First-principles data

PBE gives NaYBi (I4/mmm) (-4.5% isotropic strain within the (001) plane) a lattice constant a of 4.287 Å, a lattice constant c of 17.94 Å, a density of 6.466 g/cm³, a mean distance to the nearest neighbour of 3.096 Å, a shortest distance from Bi to its first shell of neighbours of 3.128 Å and a longest distance from Bi to its first shell of neighbours of 3.300 Å.
r2SCAN predicts that Pb4SSe3 (I4/mmm) has a hole mass (harmonic mean over directions) of 0.134 m_e.
PBE predicts that Bi₂Pb₂O₇ (Fd3̄m) has a formation energy of -0.96 eV per atom.
PBE gives LiGaS2 (R3m) a mean electron effective mass of 0.38 electron masses.
PBEsol gives calcite-type ScBO3 (R-3c) a static dielectric constant of 14.4.
r2SCAN predicts that NiAgCu (P3m1) has a density of states within about 0.2 eV of the Fermi level of 0.557 states/eV per atom, a spin polarisation near the Fermi level of -38.51 % and a largest spin moment on one atom of 0.504 μB.
PBEsol predicts that BaSc2HfO6 (P4/mmm) has a calculated band gap of 1.59 eV.
PBE predicts that PX-phase PbTiO₃ (+2% [001] uniaxial strain) has a mean transverse strain of -0.884 %.
r2SCAN gives AgV₂Sb₃ (P4̄m2) a calculated band gap of 0.00 eV.
PBEsol gives TaN (P6̄2m) (+3% isotropic strain within the (0001) plane) a volume of 11.8 Å³ per atom. When unstrained TaN (P-62m) is measured, the volume is 11.34 Å³/atom (diffraction).
GFN1-xTB (tight binding) predicts that Chevrel-phase NaMo₆Se₈ (+1% isotropic strain within the (101̄0) plane) has a volume of 20.4 Å³ per atom. As measured, unstrained NaMo6Se8 (R-3) has a volume of 20.66 Å³/atom (300 K, diffraction).
RPBE predicts that WMoN₂ (Pmm2) has a density of states within about 0.2 eV of the Fermi level of 0.548 states/eV per atom.